[r²SCAN] Zr2CN (space group R-3m), neutral interstitial O, 28-atom supercell: density of states within about 0.4 eV of the Fermi level = 0.198 states/eV per atom
[LDA] 4H-tin disulfide, ultrathin sheet, 2-layer: cleavage energy = 0.22 J/m2
[WC] (100)-oriented θ-alumina surface (space group C2/m), film thickness 17.4 Å: electron affinity = 2.79 eV [measured: Al2O3 (phase not stated): electron affinity 1.92 eV]
[PBE] nickel mercury silicide Ni2HgSi, (110) thin film, about 8 Å thick, orientation given in the ordered crystal's axes, with indium in place of the outermost mercury: density of states within about 0.2 eV of the Fermi level = 0.617 states/eV per atom
[MACE-MPA-0 (machine-learned potential)] HfZrO4 (space group P21), (100) surface, 15.3 Å film: surface energy = 1.39 J/m2
[r2SCAN+SOC] WCuAl4 intermetallic (space group Cmme), (110) surface, film thickness 6.7 Å (remark: doubtful: it includes the strain energy of another functional's geometry): surface energy = 1.51 J/m2
[LDA] Sc4AlGaN6 (space group C2/m) (remark: doubtful: it includes the strain energy of another functional's geometry): formation energy = -2.06 eV/atom
[revPBE] Ta2O5 (space group C2/m), P substituting for O (site 1 of 3), 5% P (remark: doubtful: it relaxed to a cell whose proportions differ from the given one's by over 8%): net spin moment of the cell = 1 μB, largest spin moment on one atom = 0.737 μB
[HSEsol] (001)-oriented magnesium telluride surface (space group Fm-3m), film thickness 11.9 Å: calculated band gap = 1.38 eV [measured: bulk MgTe (phase not stated): band gap 3.49 eV]
[r²SCAN] hafnon (hafnium silicate), (110) surface, film thickness 11.7 Å: surface energy = 1.51 J/m2
[PBE] ZrTiO4 (space group P2/c), (001) surface, 7.7 Å film: ionization potential = 6.20 eV
[PBEsol] barium strontium manganese oxide BaSrMn2O6 (space group P-6m2) (remark: not the ground state): density = 5.566 g/cm³, mean distance to the nearest neighbour = 2.071 Å, lattice constant a = 5.540 Å, lattice constant c = 4.836 Å, mean distance from Ba to its 12 nearest neighbours = 2.876 Å, mean distance from Sr to its 12 nearest neighbours = 2.875 Å
[PBE] indium arsenide, (110) thin film, thickness of about 11 Å, with substitution of the outermost As by N: mean distance to the nearest neighbour = 2.401 Å, height between the outermost atoms = 7.489 Å, distance from a replaced site to the nearest atom of the rest of the film = 2.151 Å
[PBE] (11-20)-oriented Ta2CAl surface (space group R-3m), film thickness 7.7 Å: calculated band gap = 0.00 eV [measured: bulk Ta2CAl (211 MAX phase, P63/mmc): band gap 0 eV (a metal, no gap)]
[PBE] tantalum niobium carbide TaNbC (space group C2/m), C-site N, biaxial ε∥ = +1.5% on (11-20), doping level 1/8: lattice constant a = 5.505 Å, lattice constant b = 3.097 Å, lattice constant c = 10.09 Å, mean distance from the doped site to its 6 nearest neighbours = 2.208 Å, change in volume per atom = -0.211 %
[PBE] Ru2Cu3Al5 intermetallic (space group C2/m), Al-site Ge (next to 6 Al, 4 Cu and 4 Ru), x_Ge = 20%: density of states within about 0.4 eV of the Fermi level = 0.294 states/eV per atom
[HSE06] Be2PI (space group R3m), ultrathin sheet, 3-layer (remark: doubtful: the gap is so narrow that the bands may be crossed or inverted): calculated smallest direct gap = 1.119 eV
[PBEsol] (001)-oriented GeSiN2O surface (space group P21), film thickness 4.8 Å: electron affinity = 4.08 eV
[PBE0@PBE] wurtzite zinc telluride (space group P63mc): calculated band gap = 2.98 eV [measured: ZnTe (P63mc): band gap 2.3 eV (nanostructure, micro-photoluminescence of single nanowires at room temperature)]
[PBE] (010)-oriented Hf2ZrCN2 surface (space group Imm2), film thickness 4.5 Å (remark: doubtful: it includes the strain energy of another functional's geometry): surface energy = 1.66 J/m2
[r²SCAN] CsBa3 (space group Fm-3m): bulk modulus = 6 GPa
[revPBE+D3(BJ)] sulfur (space group P3221): electron effective mass = 1.16 m_e
[PBE+D3] boron nitride, N-site Si in a sheet, 1 out of 16 (remark: doubtful): electron affinity = 4.45 eV
[PBE+rVV10L] zinc metastannate (space group C2/m): calculated band gap = 1.54 eV [measured: ZnSnO3 (R-3): band gap 3.7 eV (powder, optical absorption)]